Calculated properties

| Compound | Symmetry | Case | Method | Remark | Result | experiment |
|---|---|---|---|---|---|---|
| CrPtPdNi | Cmmm | - | DFT-PBE | - | crystal density 12.42 g/cm³; mean distance to the closest neighbouring atom 2.598 Å; length of lattice vector a 7.380 Å; unit-cell edge length b 10.83 Å; cell parameter along the c axis 2.758 Å; avg. NN distance at the Cr site (12 neighbors) 2.674 Å | - |
| Pb₂NI | R3̄m | - | SevenNet-0 (machine-learned potential) | - | elastic stiffness coefficient c44 18.55 GPa; νH 0.401; longitudinal sound velocity vl (polycrystalline) 2.688 km/s; transverse sound velocity vt of the polycrystalline aggregate 1.093 km/s; elastic-constant Debye temperature TD 122.7 K | - |
| InBPSb | R3m | - | PBE+D3(BJ) | doubtful | effective mass of electrons 0.34 m_0 | - |
| Zr₂NbCN₂ | Pm | - | DFT (LDA) | - | N(E) within ~0.4 eV of EF 0.510 states/eV per atom | - |
| CuGaCr₂Se₆ | R3 | - | DFT-PBE | - | N(E) within ~0.2 eV of EF 0.339 states/eV per atom; spin polarisation of the electronic states near the Fermi level 55.01 %; maximum site-projected spin moment 2.553 μ_B | - |
| GeSi₂ | P3m1 | - | rev-vdW-DF2 | doubtful: it includes the strain energy of another functional's geometry | E_f 0.0 eV atom⁻¹ | - |
| In4Ga4P5As3 | Cm | - | DFT-PBE | - | mean atomic volume 25 A^3/atom | - |
| KBa₄Bi₃O | I4/mcm | - | SevenNet-0 (machine-learned potential) | - | VRH shear modulus G 11.92 GPa; aggregate Young's modulus Y (VRH) 30.52 GPa; elastic stiffness coefficient c11 41.92 GPa; elastic stiffness coefficient c12 17.44 GPa; elastic stiffness coefficient c13 14.97 GPa; elastic stiffness coefficient c33 31.84 GPa | - |
| ZrGa2-type TiAl₂ | - | under uniaxial strain of +2.25% in the [001] direction | DFT-PBEsol | - | mean atomic volume 16 A^3/atom | unstrained TiAl2 (Cmmm): volume 16.09 Å³/atom (diffraction) |
| ordered AlTe₀.₅Se₀.₅ | R3m | - | PBE+D3(BJ) | doubtful | average ε∞ 7.742; directionally averaged long-wavelength refractive index 2.783 | - |
| InAl2As3 | P3m1 | +2.4% uniaxial strain along [0001] | DFT-PBEsol | - | length of lattice vector a 4.091 Å; cell parameter along the c axis 10.32 Å; crystal density 4.369 g/cm³; mean distance to the closest neighbouring atom 2.505 Å; minimum first-shell distance around In 2.585 Å; largest In–ligand distance in the first coordination shell 2.664 Å | - |
| hexagonal close-packed palladium | - | - | DFT-PBEsol | - | lowest q = 0 optical phonon frequency ν_opt (minus sign if imaginary) 73.05 cm⁻¹ | - |